{"formula": "BeZnSn2N4", "sg": "I-4", "case": "on the lattice of BeZnGe2N4", "xc": "M06-SX", "theoretical lowest direct bandgap [eV]": 2.726}
{"formula": "ScAgO2", "sg": "P63/mmc", "xc": "rSCAN", "theoretical lowest direct bandgap [eV]": 3.049}
{"formula": "zirconium silicate (ZrSiO4)", "sg": "P63mc", "xc": "HSE06", "theoretical lowest direct bandgap [eV]": 6.402}
{"formula": "Na2LiRhCl6", "sg": "R3", "case": "+1.6% uniaxial strain along [0001]", "xc": "DD-r2SCANH", "theoretical lowest direct bandgap [eV]": 5.682}
{"formula": "NiAs-type magnesium telluride", "case": "+1.5% [1-100]/[11-20] shear strain", "xc": "HSE06", "theoretical lowest direct bandgap [eV]": 2.700, "experimental value": "unstrained MgTe (F-43m): band gap 3.6 eV"}
{"formula": "In2AlGaB2As6", "sg": "P1", "case": "on the lattice of In2AlGaB2P6", "xc": "r2SCAN", "theoretical lowest direct bandgap [eV]": 0.709}
{"formula": "GaCd2CsSe4", "sg": "I-42m", "xc": "PBEsol", "remark": "doubtful: the gap is so narrow that the bands may be crossed or inverted", "theoretical lowest direct bandgap [eV]": 0.109}
{"formula": "CaSb2SnO6", "sg": "R3", "case": "+1.5% [1-100]/[0001] shear strain", "xc": "PBEsol", "theoretical lowest direct bandgap [eV]": 3.126}
{"formula": "Sn3TiS5Se3", "sg": "P3m1", "xc": "optB86b-vdW", "theoretical lowest direct bandgap [eV]": 0.318}
{"formula": "In2CuAgTe4", "sg": "I-4", "xc": "PBE0", "theoretical lowest direct bandgap [eV]": 1.608}
{"formula": "SnMgS3", "sg": "Pnma", "xc": "mBJ", "theoretical lowest direct bandgap [eV]": 1.108}
{"formula": "MgPb2N6C6O6", "sg": "R-3", "case": "using the Ba2MgN6C6O6 cell parameters", "xc": "r2SCAN", "theoretical lowest direct bandgap [eV]": 4.205}